With LAK, we obtain for ordered Sn0.5Ge0.25Si0.25 (P3m1, No. 156) (under uniaxial strain of +2% in the [0001] direction) a mean density of states in a window of roughly ±0.2 eV centred on E_F of 0.203 states/eV per atom.
Calculations on Bi2RuScO6 (P4/mmm) (at 8 GPa) with vdW-DF-C09 yield a calculated bandgap of 0.00 eV.
With rev-vdW-DF2, we obtain for PbSiCSn (Pmm2, No. 25) (under uniaxial strain of +2% in the [010] direction) a cell length a of 3.131 Å, a lattice parameter b of 3.480 Å, a unit-cell parameter c of 8.435 Å, a density ρ of 6.612 g cm⁻³, a nearest-neighbor distance averaged over all atoms of 2.220 Å and a shortest center-to-vertex distance in the Si coordination polyhedron of 1.837 Å.
With DFT (PBEsol), we obtain for Pb2ZnS2Se (P3m1) (remark: doubtful) a conduction-band effective mass of 0.29 mₑ.
With DFT (PBEsol), we obtain for MgTiO3 (magnesium titanium trioxide) (R-3c, No. 167) (at 6 GPa) a calculated E_g^dir of 2.402 eV. When MgTiO3 (R-3) at ambient pressure is measured, the band gap is 3.7 eV (298 K).
With DFT (LDA), we obtain for AlB5N6 (R32, No. 155) (biaxial ε_∥ = +2%, (0001) plane) a conduction-band effective mass of 0.99 mₑ.
With PBE+D3(BJ), we obtain for W3NbS8 (P-6m2, No. 187) (biaxial ε_∥ = -2%, (0001) plane) a cell volume per atom of 17.1 Å³/atom.
Calculations on Mn3Zn2C (P4132) with DFT (PBE) yield an E_form of -0.05 eV/atom.
Calculations on ordered Al0.75Ga0.25P (Cm, No. 8) (under uniaxial strain of +3.6% in the [010] direction) with GW (G0W0 from PBE) yield a calculated bandgap of 2.02 eV.
Calculations on Ta2CuAgO6 (R32, No. 155) with MACE-MPA-0 (machine-learned potential) yield an E_form of -2.13 eV/atom.
Calculations on SnSi5C6 (P3m1) (+1.5% uniaxial strain along [11-20]) with DFT (LDA) yield a harmonic mean of the directional hole effective masses of 0.616 mₑ, a strain energy of 3.190 meV per atom and a uniaxial tensile stress (negative in compression) of 6.045 GPa.
Calculations on CaCoO2 (P4/mmm) with PW91 yield a cell volume per atom of 11.6 Å³/atom.
With r²SCAN+D3(BJ), we obtain for As2S2Te (I4_1md, No. 109) an E_form of -0.01 eV/atom.
Calculations on S (elemental sulfur) (Cmmm, No. 65) with vdW-DF-cx yield a bulk modulus B of 92 GPa. In experiments on S (Fddd), the bulk modulus is 7.8 GPa (298 K).
Calculations on AgW6 (Fmmm, No. 69) with GFN1-xTB (tight binding) yield a lowest optical phonon frequency at Γ (imaginary shown as negative) of -57.34 cm⁻¹.
With MACE-MPA-0 (machine-learned potential), we obtain for AlGa2BN4 (P3m1, No. 156) (at 6 GPa) a cell volume per atom of 9.7 Å³/atom.
Calculations on CdPdY (F-43m, No. 216) with PET-MAD-S 1.6 (machine-learned potential) yield a polycrystalline longitudinal elastic wave velocity v_l of 3.388 km/s, a S-wave velocity of the polycrystalline material of 1.221 km/s and a θ_D^el of 142.4 K.
With DFT (PBE), we obtain for TiZrBa2O6 (Amm2, No. 38) (+3% (001) biaxial strain, out-of-plane dimension fixed) a harmonic mean of the directional hole effective masses of 1.345 mₑ, a strain energy of 24.49 meV per atom and an average in-plane stress (tensile positive) of 8.265 GPa.
With r²SCAN+rVV10, we obtain for FeSe (ferrous selenide) (Cmme, No. 67) a mean density of states in a window of roughly ±0.4 eV centred on E_F of 0.378 states/eV per atom and a highest spin moment of any atom of 2.673 μ_B.
Calculations on Zn2SnTe3 (P3m1) with rev-vdW-DF2 yield a harmonic mean of the directional hole effective masses of 0.355 mₑ.
Calculations on ordered Co2In1.5Al3.5 (P6_3/mmc, No. 194) with DFT (PBE) yield a magnetic moment of 0.00 μ_B/atom.
Calculations on NbAs (niobium monoarsenide) (I4_1md, No. 109) with DFT (r2SCAN) yield a lowest optical phonon frequency at Γ (imaginary shown as negative) of 148.6 cm⁻¹.
Calculations on Sn2Si4C3Ge3 (Cm, No. 8) (biaxial ε_∥ = -1.2%, (010) plane) with DFT (r2SCAN) yield a mean density of states in a window of roughly ±0.4 eV centred on E_F of 0.108 states/eV per atom, a strain energy of 4.027 meV per atom and an average in-plane stress (tensile positive) of -3.199 GPa.
Calculations on Ru2PtNi (P3m1) with SevenNet-0 (machine-learned potential) yield a second-order elastic constant C44 of 54.21 GPa, a Poisson's ratio ν_H in the Hill approximation of 0.400, a polycrystalline longitudinal elastic wave velocity v_l of 5.260 km/s, a S-wave velocity of the polycrystalline material of 2.145 km/s and a θ_D^el of 303.7 K.
Calculations on Ga2InAl5Sb2As6 (Pm, No. 6) (under uniaxial strain of -1% in the [010] direction) with DFT (PBEsol) yield a harmonic mean of the directional hole effective masses of 0.282 mₑ, a strain energy of 0.775 meV per atom and a uniaxial tensile stress (negative in compression) of -0.950 GPa.
Calculations on TaTiSi2 (Immm, No. 71) with DFT (PBE) yield a cell volume per atom of 15.3 Å³/atom.
With DFT (PBE), we obtain for B2AsSb (P3m1, No. 156) a lowest optical phonon frequency at Γ (imaginary shown as negative) of 108.1 cm⁻¹.
With DFT (r2SCAN), we obtain for ordered Zr0.5Ti0.5O2 (Cmmm, No. 65) (under uniaxial strain of -1.5% in the [001] direction) a calculated E_g^dir of 2.585 eV. Measurements on unstrained Zr0.5Ti0.5O2 (alloy, Pbcn) find a band gap of 3.65 eV (diffuse reflectance at room temperature).
Calculations on ordered GaP0.75As0.25 (Amm2, No. 38) with DFT (PBEsol) (remark: doubtful) yield a conduction-band effective mass of 0.16 mₑ.
With DFT (PBE), we obtain for HfNbN2 (R-3m) a mean density of states in a window of roughly ±0.2 eV centred on E_F of 0.343 states/eV per atom and a mean magnitude of the group velocity on the Fermi surface of 8.223 10⁵ m/s.
Calculations on a 2D form of NbLuSe4 (+1.5% in-plane uniaxial strain perpendicular to the shortest lattice vector) with PW91 yield a mean density of states in a window of roughly ±0.2 eV centred on E_F of 0.153 states/eV per atom.
With PET-OMat-S (machine-learned potential), we obtain for cubic trilithium bismuthide (Fm-3m, No. 225) a shear modulus (VRH average) of 19.58 GPa, an E_VRH of 47.41 GPa, a second-order elastic constant C11 of 36.48 GPa, a second-order elastic constant C12 of 22.71 GPa, a second-order elastic constant C44 of 38.12 GPa and a Poisson's ratio ν_H in the Hill approximation of 0.210.